tetragonal Co$_2$LaGe$_2$ (I4/mmm, no. 139) was studied in MS2, where its density of electronic states g(E) within roughly 0.2 eV on either side of the Fermi level equals 0.452 states/eV per atom.

VFe2Al (Fm-3m) (-3% uniaxial strain along [001]) was studied in DFT (r2SCAN), where its cell volume per atom equals 11.1 Å³ per atom.

When unstrained SnS2 (P-3m1) is measured, the electronic permittivity is 7.6 (in the basal plane, infrared reflectivity). Within PBE+D3(BJ), 4H-SnS2 (P63mc) (+1.6% biaxial strain in the (0001) plane) is found to have a softest optical mode frequency at q = 0 (negative if unstable) of 30.04 1/cm and an average high-frequency dielectric constant of 8.162.

Within PBE+U, rhombohedral V$_3$AlPb$_4$O$_{13}$ (R3m, no. 160) is found to have a ΔH$_f$ of -2.15 eV per atom.

FeCoNi (I4mm) was studied in SCAN (remark: doubtful: it includes the strain energy of another functional's geometry), where its ΔH$_f$ equals -0.06 eV per atom.

Within DFT (PBE), monoclinic Al$_3$YN$_4$ (Pm, no. 6) is found to have a ρ$_{calc}$ of 3.794 g cm⁻³, a ⟨d$_{NN}$⟩ of 1.928 angstrom, an a of 5.191 angstrom, a b-axis lattice constant of 3.283 angstrom, a c-axis lattice parameter of 5.802 angstrom and a conventional-cell β of 90.89 degrees.

Measurements on AgCl (Fm-3m) find a highest zone-centre phonon of 105 cm⁻¹ (290 K, far-infrared reflection). B2 AgCl was studied in DFT (PBEsol) (remark: without LO-TO splitting), where its ω$_{max}$(Γ) equals 77 1/cm.

Within PBE+D3(BJ), hexagonal ReMo$_2$NbS$_8$ (P-6m2, no. 187) (-1.5% biaxial strain in the (0001) plane) is found to have a density of electronic states g(E) within roughly 0.4 eV on either side of the Fermi level of 0.401 states/eV per atom, a spin polarisation in the vicinity of the Fermi level of 9.72 %, a largest atomic spin magnetic moment of 0.348 Bohr magnetons, an E$_{strained}$ − E$_{unstrained}$ of 6.103 meV atom⁻¹ and a mean in-plane stress (negative in compression) of -3.301 GPa.

rhombohedral Ga$_5$P$_3$As$_2$ (R3m, no. 160) (-2.25% biaxial strain in the (0001) plane) was studied in GFN1-xTB (tight binding), where its E$_{strained}$ − E$_{unstrained}$ equals 10.73 meV atom⁻¹ and its mean in-plane stress (negative in compression) equals -3.452 GPa.

Within PET-OMAD-S (machine-learned potential), Zr3Si3P8 (P-6) is found to have a cell volume per atom of 18.7 Å³ per atom.

ZrSi2O6 (C222) was studied in HSE06@PBE, where its computed direct band gap equals 7.007 eV.

Within rVV10, SrCaHfAlO6 (F-43m) is found to have a density of electronic states g(E) within roughly 0.2 eV on either side of the Fermi level of 0.454 states/eV per atom.

Within MACE-MPA-0 (machine-learned potential), rhombohedral MnCdSe$_2$ (R-3m, no. 166) is found to have a bulk elastic modulus of 64 GPa.

Within SCAN, cubic ZrSe$_2$ (Fm-3m, no. 225) (remark: doubtful: it includes the strain energy of another functional's geometry) is found to have a ΔH$_f$ of -1.19 eV per atom.

Experimentally, SnCo2Ti (Fm-3m) has a net moment of 0.492 μB/atom (at 5 K, by SQUID magnetometry, on a polycrystal). full-Heusler SnCo$_2$Ti was studied in DFT (r2SCAN), where its magnetic moment equals 0.50 Bohr magnetons per atom.

hexagonal Fe$_3$Y$_3$Ge$_2$Si (P6$_3$/mmc, no. 194) was studied in DFT (PBE), where its ΔH$_f$ equals -0.44 eV per atom.